First-principles data

orthorhombic ordered AlP0.5As0.5 (space group Pmn21), (100)-oriented surface, 5.9 Å film
functional: PBEsol+D3(BJ)
calculated minimum direct band gap: 1.351 eV

hexagonal MgPd2Ga (space group P63/mmc), Sn_Ga, 1 in 8
functional: AM05
N(E) within ~0.4 eV of EF: 0.396 states/eV per atom

tetragonal Ca2MgPd3As4 (space group P-4m2), Pt_Pd (4-fold site), 1 in 12
functional: PET-OMat-S (machine-learned potential)
substitutional energy: 0.09 eV

monoclinic Ir2In5 (space group C2/c), (001)-oriented surface, 7.6 Å film
functional: r2SCAN+SOC
remark: doubtful: it includes the strain energy of another functional's geometry
surface energy σ: 0.91 J/m^2

orthorhombic Mo2Pd10Cu3Ag (space group Amm2)
functional: r2SCAN
average distance from Cu to its 12 nearest neighbors: 2.724 Å

rhombohedral Ta2Fe3Co (space group R-3m)
functional: r2SCAN
lattice constant a: 4.849 Å
c: 11.81 Å

trigonal V4In2CN (space group P-3m1), (10-10)-oriented surface, 5.2 Å film
functional: PBEsol
magnetic moment: 0.32 μB per atom

Ba4Zn4P2BiSbO2 (space group P1)
functional: HSE06
mh* (harmonic average over directions): 0.246 m_0

tetragonal YRu2Zn2C (space group P4/mmm), N_C, 1 in 4
functional: HISS
N(E) within ~0.4 eV of EF: 0.277 states/eV per atom

orthorhombic CsAuTe (space group Pmma), (001)-oriented surface, 14.5 Å film
functional: HSE06
electron affinity: 1.95 eV

Sc8Sn3GeN2 (space group Amm2)
functional: PBEsol
mean atomic volume: 19.4 Å³ per atom

CdHg2ZnTe4 (space group P-42m), Sb substituting for Zn, 1 in 4
functional: MACE-MPA-0 (machine-learned potential)
substitutional energy: 1.84 eV

Sc2S3 (space group P-3m1), sheet, 3 layers
functional: GW (G0W0@r2SCAN)
calculated minimum direct band gap: 4.045 eV
measured: bulk Sc2S3 (Fddd): band gap 2.78 eV

orthorhombic Ba2PtSi (space group Amm2), Sr_Ba (next to 6 Ba, 3 Pt and 4 Si), 1 in 16
functional: PBEsol
substitutional energy: -0.01 eV

tetragonal Ti4TaRu3Al2 (space group P4mm), neutral Va_Ti (site 4 of 4), 40-atom cell
functional: r2SCAN
N(E) within ~0.4 eV of EF: 0.741 states/eV per atom

monoclinic Y3Cu4Zn2 (space group C2/m), (010)-oriented surface, 6.4 Å film
functional: vdW-DF3-opt2
work function Φ: 3.87 eV

tetragonal Fe13SnGe2 (space group P4/mmm)
functional: SCAN+rVV10
N(E) within ~0.4 eV of EF: 0.651 states/eV per atom
DOS spin polarization near EF: -44.98 %
maximum local spin moment: 2.762 μ_B

tetragonal Mg3Y2 (space group P4/mmm), neutral Va_Y (8-fold site), 40-atom cell
functional: PBEsol
N(E) within ~0.4 eV of EF: 0.865 states/eV per atom

monoclinic HfAu6In (space group C2/m), neutral Va_Au (next to 8 Au, 1 Hf and 3 In), 32-atom cell
functional: r2SCAN
N(E) within ~0.4 eV of EF: 0.263 states/eV per atom

tetragonal Rb2TeO2F4 (space group I4/m), (101)-oriented surface, 20.4 Å film
functional: r2SCAN+D4
electron affinity: 2.54 eV

reidite (ZrSiO4) (space group I41/a)
functional: sX-LDA
calculated max. energy gap near EF: 5.898 eV
calculated gap between the highest occupied and lowest unoccupied levels: 5.898 eV
measured: ZrSiO4 (I41/amd): band gap 7.1 eV (estimate from synchrotron-excited luminescence spectra)

HfV2MoO6 (space group R3)
functional: SevenNet-0 (machine-learned potential)
remark: doubtful: it relaxed to a cell whose proportions differ from the given one's by over 8%
bulk elastic modulus: 133 GPa

tetragonal NaAlSi (space group P4/nmm), neutral Al_Si, 24-atom cell
functional: LDA
remark: doubtful
N(E) within ~0.4 eV of EF: 0.188 states/eV per atom

orthorhombic Ga7PAs2Sb4 (space group Imm2), neutral Va_Sb (site 4 of 4), 28-atom cell, from the pure elements
functional: TPSS
remark: doubtful: it includes the strain energy of another functional's geometry
ΔEf: 2.13 eV

rhombohedral Sc2PBi (space group R-3m), Zr_Sc, 1 in 14
functional: r2SCAN+SOC
N(E) within ~0.4 eV of EF: 0.387 states/eV per atom

trigonal Pd2Ga2Al (space group P-3m1)
functional: MACE-MPA-0 (machine-learned potential)
mean atomic volume: 16.5 Å³ per atom

chalcopyrite AgAlS2 (space group I-42d)
functional: r2SCAN
E_form: -0.92 eV atom⁻¹

Ti3Mo2Pt (space group Cmmm), (010) surface, 13.2 Å film
functional: r2SCAN
surface energy σ: 2.26 J/m^2

monoclinic Ti2Sn6S2AsSe13 (space group Cm)
functional: HSE06+D3(BJ)
N(E) within ~0.4 eV of EF: 0.130 states/eV per atom

monoclinic AuSnSbTe3 (space group P21/m)
functional: WC
remark: doubtful: it includes the strain energy of another functional's geometry
E_form: -0.11 eV atom⁻¹

La3SnSb2 (space group Immm), neutral Sn vacancy, 30-atom cell
functional: PBEsol
N(E) within ~0.4 eV of EF: 0.543 states/eV per atom

tetragonal VWPd4 (space group P4/mmm), (110)-oriented surface, 3.9 Å film
functional: r2SCAN
average distance from each atom to its closest neighbor: 2.542 Å
slab thickness between the outermost nuclei: 1.958 Å
minimum distance between any two atoms: 2.464 Å